vacancy-ordered double perovskite K2PtBr6 (Fm-3m): theory against experiment

Highest zone-center phonon (calculated without LO-TO splitting): calculated: DFT (LDA) 248.3 cm⁻¹; DFT-PBE 224.7 cm⁻¹ | experiment: 251 cm⁻¹ (cubic, powder, infrared and INS)
Density: calculated: DFT (LDA) 5.016 g/cm³; DFT-PBE 4.235 g/cm³ | experiment: 4.66 g/cm³ (297 K); 4.57 g/cm³ (J1_1 type, X-ray density)
Formation energy: calculated: TPSS -1.064 eV/atom; DFT-PBEsol -1.143 eV/atom; MACE-MPA-0 (machine-learned potential) -1.163 eV/atom; DFT-PBE -1.094 eV/atom; PET-OMat-S (machine-learned potential) -1.142 eV/atom; revPBE -1.002 eV/atom | experiment: -1021.3 kJ/mol, or -1.1761 eV/atom (formation enthalpy, 298 K); -1040 kJ/mol, or -1.198 eV/atom (formation enthalpy, single crystal, 298 K); -1033.4 kJ/mol, or -1.1901 eV/atom (formation enthalpy, single crystal, 298 K)